Crystal, Space group, Theory, Volume per atom [Å³ per atom], measured
FeNi, "Pm-3m, #221", PBE, 11.6, FeNi (P4/mmm): volume = 11.49 Å³/atom (diffraction)